{"formula": "VFe3", "sg": "Pm-3m", "xc": "DFT (r2SCAN)", "remark": "doubtful", "net magnetic moment μ [μB/atom]": 1.19}
{"formula": "Pt2CuAl", "sg": "P2/m", "xc": "DFT (r2SCAN)", "D_calc [g cm⁻³]": 14.07, "⟨d_NN⟩ [Å]": 2.611, "cell parameter a [Å]": 4.392, "cell parameter along the b axis [Å]": 2.876, "c-axis lattice parameter [Å]": 4.813, "lattice parameter β (conventional cell) [deg]": 111.0}
{"formula": "MnFeSe2", "sg": "P-4m2", "case": "+3% uniaxial strain along [001], other dimensions held", "xc": "rev-vdW-DF2", "electronic density of states near the Fermi level (within about 0.2 eV) [states/eV per atom]": 0.860, "mean Fermi velocity ⟨v_F⟩ [10⁵ m/s]": 2.379, "spin polarization near E_F [%]": 8.31, "largest on-site spin moment [μ_B]": 1.735, "energy relative to the unstrained structure [meV/atom]": 1.895, "uniaxial stress (tension positive) [GPa]": 1.097}
{"formula": "AlGaO3", "sg": "C2/c", "case": "+0.8% biaxial strain in the (001) plane", "measured": "AlGaO3 (alloy, R-3c): band gap = 6.45 eV (film, XPS energy-loss onset)", "xc": "DFT (r2SCAN)", "calculated band gap E_g [eV]": 3.63}
{"formula": "ordered Cd2SnS1.5Se1.5", "sg": "#8", "xc": "TM", "remark": "doubtful: it includes the strain energy of another functional's geometry", "E_form [eV atom⁻¹]": -0.52}
{"formula": "ordered Sn2Ge0.5Si0.5C", "sg": "#6", "case": "+4.5% uniaxial strain parallel to [100]", "xc": "DFT (r2SCAN)", "cell parameter a [Å]": 6.732, "cell parameter along the b axis [Å]": 3.898, "c-axis lattice parameter [Å]": 6.989, "D_calc [g cm⁻³]": 5.429, "⟨d_NN⟩ [Å]": 2.153, "min. Sn–1NN distance [Å]": 2.319}
{"formula": "KSmSe2", "sg": "R-3m", "xc": "DFT (PBEsol)", "net magnetic moment μ [μB/atom]": 1.25}
{"formula": "ordered Hf0.5Zr0.5O2", "sg": "#65", "xc": "hybrid DFT (HSE06)", "longest O–neighbour distance in the first coordination sphere [Å]": 2.104}
{"formula": "Ba2PdSe", "sg": "#166", "xc": "r2SCAN+rVV10", "E_form [eV atom⁻¹]": -1.37}
{"formula": "CsOsF6", "sg": "#166", "case": "-0.5% uniaxial strain parallel to [1-100]", "xc": "AM05", "average volume per atom [Å3/atom]": 18.8}
{"formula": "CsCuAs", "sg": "#12", "case": "-0.5% (100) biaxial strain", "xc": "DFT (r2SCAN)", "remark": "doubtful: the k-mesh, or the interpolation on it, may be too coarse", "energy relative to the unstrained structure [meV/atom]": 0.416, "mean biaxial stress (tension positive) [GPa]": -0.319}
{"formula": "PbHgSTe", "sg": "#119", "xc": "SevenNet-l3i5 (machine-learned potential)", "E_form [eV atom⁻¹]": -0.19}
{"formula": "ordered SrRhGe0.5Si0.5", "sg": "#99", "case": "-3% (001) biaxial strain", "xc": "PET-OMat-S (machine-learned potential)", "average volume per atom [Å3/atom]": 24.3}
{"formula": "CsCdAs3O6", "sg": "R3", "xc": "MACE-MPA-0 (machine-learned potential)", "average volume per atom [Å3/atom]": 21.7}
{"formula": "Y2ZnMnO6", "sg": "C2/m", "case": "spins alternating (110) planes", "xc": "hybrid DFT (HSE06)", "net magnetic moment μ [μB/atom]": 0.00}
{"formula": "Fe3Al2Si", "sg": "#164", "case": "(0001) biaxial strain, ε_∥ = +2%, ε_⊥ = 0", "xc": "r2SCAN+SOC", "remark": "doubtful", "net magnetic moment μ [μB/atom]": 0.18}
{"formula": "Y2Pt2Ga3", "sg": "#12", "xc": "SevenNet-l3i5 (machine-learned potential)", "bulk elastic modulus [GPa]": 104}
{"formula": "Li2GeF6", "sg": "#150", "xc": "SCAN", "remark": "doubtful", "directional harmonic mean hole mass ⟨1/m_h*⟩⁻¹ [m_0]": 5.579}
{"formula": "Ta5Cr4", "sg": "#139", "case": "(110) biaxial strain, ε_∥ = -3%, ε_⊥ = 0", "xc": "DFT (r2SCAN)", "⟨d_NN⟩ [Å]": 2.548, "min. Cr–1NN distance [Å]": 2.502, "longest Cr–neighbour distance in the first coordination sphere [Å]": 3.169}
{"formula": "AgCd5", "sg": "#140", "xc": "PET-MAD-S 1.6 (machine-learned potential)", "average volume per atom [Å3/atom]": 21.9}
{"formula": "ordered InAs0.375Sb0.625", "sg": "#21", "case": "-2.4% uniaxial strain parallel to [100]", "xc": "DFT (PBEsol)", "electronic density of states near the Fermi level (within about 0.4 eV) [states/eV per atom]": 0.431, "uniaxial stress (tension positive) [GPa]": -1.357}
{"formula": "Ga7P2N2Sb3", "sg": "#160", "xc": "DFT (r2SCAN)", "calculated band gap E_g [eV]": 0.00}
{"formula": "Nb2Mo5Co", "sg": "#47", "xc": "HISS", "calculated band gap E_g [eV]": 0.00}
{"formula": "Mn2FeGaN", "sg": "#123", "xc": "PET-OMat-S (machine-learned potential)", "remark": "doubtful: it relaxed to a cell whose proportions differ from the given one's by over 8%", "average volume per atom [Å3/atom]": 10.8}